First-principles data

compound; space group; method; V/N [Å^3/atom]; experiment
Bi4Rb4O11F; I4/mmm; r2SCAN+rVV10; 15.3; -
AlGa2P3; I-4m2; r²SCAN; 20.4; -
IrLi2; P6/mmm; r²SCAN; 13.2; -
Cs4FeSbO6; Amm2; r2SCAN+U; 20.6; -
Sb4Te2Se; R-3m; r2SCAN+rVV10; 31.1; -
Al5AuRb2Sb6; P-4m2; r²SCAN; 32.0; -
MnLi2Si2O6; Fdd2; r2SCAN+U; 11.5; -
Sc4CO3; R-3m; r²SCAN; 11.5; -
AlAsO4; P3221; r²SCAN; 13.8; volume = 13.66 Å³/atom (diffraction)
CsAu2; Immm; r2SCAN+rVV10; 33.2; -
In3Zn2; I-43d; r²SCAN; 23.9; -
β-Y2Si2O7; C2/m; r²SCAN; 13.0; volume = 12.92 Å³/atom (280 K, diffraction)
Al2TlAs3; Cc; r2SCAN+rVV10; 24.8; -
CaC; C2/c; r²SCAN; 22.6; -
RuWB4; Pmma; r²SCAN; 9.2; -
GaHgAgSe3; C222_1; r2SCAN+rVV10; 25.3; -
NbAcO4; P2_1/c; r²SCAN; 15.9; -
PtGeTe; P213; r2SCAN+rVV10; 20.6; -
NbTi3N4; I4/mmm; r²SCAN; 9.8; -
K2TeSe2; Cmc2_1; r2SCAN+rVV10; 31.3; -
Nb2CaO4; Pbcm; r²SCAN; 12.6; volume = 12.55 Å³/atom (diffraction)
V3Na8KO3S9; P2_1; PBEsol; 21.5; -
SnMgSbAs; I2_12_12_1; r²SCAN; 31.0; -
Cu2KSe2; I4/mmm; r²SCAN; 21.4; Cu2KSe2 (Fmmm): volume = 21.91 Å³/atom (diffraction)
La3Au3Bi2Sb2; I213; HSE06; 27.0; -
SnS; R-3m; r2SCAN+rVV10; 26.2; SnS (Pnma): volume = 24.54 Å³/atom (diffraction)
HfGe2N4; P4_122; HSE06; 11.0; -
Sn5CuCo4Nb3Zr2; I-4m2; r²SCAN; 18.1; -
calcium monotelluride (CaTe); Pm-3m; r2SCAN+rVV10; 29.6; CaTe (Fm-3m): volume = 31.93 Å³/atom (diffraction)
tin(II) fluoroborate (Sn(BF4)2); Fm-3m; HSE06+D3; 16.8; -
Zn4SnS6; C222; r²SCAN; 21.4; -
Cu2K4O3; C2/c; r2SCAN+U; 20.4; -